Calculated properties

compound  space group  case  theory  result  measured
fluorite terbium dioxide  -  4f electrons in the valence  DFT-PBE  formation energy -3.05 eV/atom  formation enthalpy = -971.5 kJ/mol (298 K)
diamond cubic Si  Fd-3m  -  vdW-DF2  TO phonon at Γ 490 cm⁻¹; LO phonon at Γ 490 cm⁻¹  zone-centre TO phonon = 15.53 THz (diamond), zone-centre LO phonon = 64 meV (298 K)
SnCs2P2Se6  P21/c  -  DFT-PBEsol  lattice constant a 10.122 Å; lattice constant b 12.963 Å; lattice constant c 10.882 Å; cell angle β 94.17 degrees  -
hcp osmium  -  -  SCAN  lattice constant a 2.717 Å; lattice constant c 4.279 Å  a = 2.735, c = 4.319 Å (hcp, 298 K)
Na2Zn3Se4O12  C2/c  -  hybrid DFT (HSE06)  theoretical band gap 5.30 eV  -
potassium ytterbium tungstate  C2/c  -  LAK  lattice constant a 10.724 Å; lattice constant b 10.284 Å; lattice constant c 7.598 Å; cell angle β 131.11 degrees  -
Rb3Ti3O20P5  Pca21  -  RPBE  volume 14.9 Å³/atom  -
cubic SrF2  Fm-3m  -  RPBE  lattice constant a 5.964 Å  a = 5.78 Å
ZnEuGeS4  Fddd  -  vdW-DF-cx  lattice constant a 12.097 Å; lattice constant b 20.055 Å; lattice constant c 20.086 Å  a = 12.234, b = 20.398, c = 20.682 Å (296 K, diffraction, on the paper's own axes)
GdNO5H2  P21  -  r²SCAN+D4  lattice constant a 6.280 Å; lattice constant b 3.716 Å; lattice constant c 7.689 Å; cell angle β 96.79 degrees  -
europium titanate  Pm-3m  -  DFT-PBEsol  volume 11.7 Å³/atom  volume = 11.91 Å³/atom (diffraction)
bcc iron  Im-3m  -  vdW-DF-cx  volume 10.9 Å³/atom  volume = 11.73 Å³/atom (diffraction)
Bi2Cs3I6Cl3  P-3m1  -  vdW-DF-cx  formation energy -1.20 eV/atom  -
beta-silver iodide  P63mc  -  r²SCAN0  bulk modulus 28 GPa  bulk modulus = 24 GPa (295 K)
portlandite calcium hydroxide  -  -  BEEF-vdW, with its ensemble's spread  formation energy -1.90 eV/atom  formation enthalpy = -986.09 kJ/mol (single crystal, 298.15 K, solution calorimetry)
PdCs2Se8  I41/acd  -  B3LYP  formation energy -0.60 eV/atom  -